With LDA, we obtain for the (010) TiO2 surface [#62] (9.2 Å film) a computed VBM–CBM gap of 3.04 eV. In experiments on bulk TiO2 (tetragonal), the band gap is 3.1 eV.
With PBE+D3(BJ), we obtain for a sheet of Nb5S8 [C2/m] (2 layers) a computed VBM–CBM gap of 0.00 eV.
With HSE06@PBE, we obtain for a 2D form of ordered W0.25Mo0.75S0.25Se1.75 [#8] (2 layers) a computed VBM–CBM gap of 1.77 eV.
With PBEsol, we obtain for the (0001) rhombohedral Sb surface (7.4 Å film) a computed VBM–CBM gap of 0.00 eV. Measurements on bulk Sb (amorphous) find a band gap of 0.1 eV.
With r²SCAN+rVV10, we obtain for the (010) TiSi surface [#65] (6.2 Å film) a computed VBM–CBM gap of 0.00 eV. Measurements on bulk TiSi (Pnma) find a band gap of 0 eV (metallic, no gap).
With PBE+D3(BJ), we obtain for a sheet of MoPI [P63mc] (4 layers) a computed VBM–CBM gap of 0.00 eV.
With PW91, we obtain for B2Al2AsPSb2 [#160] a computed VBM–CBM gap of 0.66 eV.
With HSE06, we obtain for BeZnGe2As2P2 [#5] a computed VBM–CBM gap of 1.49 eV.
With PBE0@PBE, we obtain for the (001) surface of LiAlO2 [P41212] (11.0 Å film) a computed VBM–CBM gap of 6.32 eV.
With rev-vdW-DF2, we obtain for the (11-20) AlB2 surface [#191] (4.5 Å film) a computed VBM–CBM gap of 0.00 eV.
Calculations on the (11-20) PtTe surface [#166] (6.0 Å film) with PBEsol yield a computed VBM–CBM gap of 0.00 eV. In the lab, bulk PtTe (R-3m) shows a band gap of 0 eV (a metal, no gap).
Calculations on the (001) surface of rock-salt LaTe [Fm-3m] (6.4 Å film) with PBE+D3(BJ) yield a computed VBM–CBM gap of 0.00 eV. When bulk LaTe (NaCl type, Fm-3m) is measured, the band gap is 0 eV (a metal, no gap).
Calculations on the (010) ordered Si0.5Ge0.5 surface [#15] (11.8 Å film, hydrogen-capped) with r2SCAN yield a computed VBM–CBM gap of 1.19 eV. In the lab, Si0.5Ge0.5 (alloy, amorphous) shows an optical gap of 1.43 eV (film, hydrogenated a-Si,Ge:H, about 50 at.% Ge, magnetron sputtered, Tauc plot).
Calculations on the (100) TaAs surface [#109] (6.9 Å film) with r2SCAN yield a computed VBM–CBM gap of 0.00 eV.
Calculations on the (11-20) ordered AlP0.6As0.4 surface [#160] (5.9 Å film) with HSEsol (remark: doubtful: the step to a band edge, which was taken from another method's bands, may not hold here) yield a computed VBM–CBM gap of 0.90 eV.
Calculations on ordered Na0.75Li0.25H2OCl [#12] with HSE06@PBE yield a computed VBM–CBM gap of 6.38 eV.
Calculations on the (11-20) ZnSnAsSb surface [#160] (10.6 Å film) with rev-vdW-DF2 yield a computed VBM–CBM gap of 0.37 eV.
With r2SCAN, we obtain for the (100) WPtPd surface [#44] (5.5 Å film) a computed VBM–CBM gap of 0.00 eV.
Calculations on the (0001) 4H-Ge surface (6.6 Å film, hydrogen-capped) with PBE yield a computed VBM–CBM gap of 0.79 eV.
With WC, we obtain for FeB-type LaSi a computed VBM–CBM gap of 0.00 eV. In experiments on LaSi (Pnma), the band gap is 0 eV (a metal, no gap).
With PBEsol, we obtain for the (11-20) MnFe2Co surface [#156] (6.1 Å film) (remark: doubtful) a computed VBM–CBM gap of 0.00 eV.
With PBEsol, we obtain for TiMo2WFe8 [#156] a computed VBM–CBM gap of 0.00 eV.
Calculations on the (100) LaSbTe surface [#129] (6.5 Å film) with PBEsol yield a computed VBM–CBM gap of 0.00 eV.
Calculations on a 2D form of ordered InTe0.5Se0.5 [#8] (2 layers) with HSE06@PBE yield a computed VBM–CBM gap of 1.54 eV.
Calculations on a 2D form of TiVCr2O4Cl4 with PBE+D2 yield a computed VBM–CBM gap of 0.00 eV.
With HSE06@PBE, we obtain for Sr3AlN3 [P63/m] a computed VBM–CBM gap of 1.47 eV.
Calculations on ordered Ba0.5Sr1.5ScNbO6 [#99] with PBEsol0 yield a computed VBM–CBM gap of 2.79 eV.
Calculations on the (010) CoPdAs surface [#62] (7.4 Å film) with PBEsol yield a computed VBM–CBM gap of 0.00 eV.
Calculations on InAl3As4 [Amm2] with r2SCAN yield a computed VBM–CBM gap of 1.58 eV.
Calculations on the (001) surface of AlAs [Pa-3] (7.0 Å film) with HSE06@PBE yield a computed VBM–CBM gap of 2.37 eV. Experimentally, bulk AlAs (F-43m) has a band gap of 2.16 eV.
Calculations on HfSSe [P-3m1] with PBE yield a computed VBM–CBM gap of 0.65 eV.
Calculations on Bi2TaNbO8 [Pm] with TPSS yield a computed VBM–CBM gap of 2.12 eV.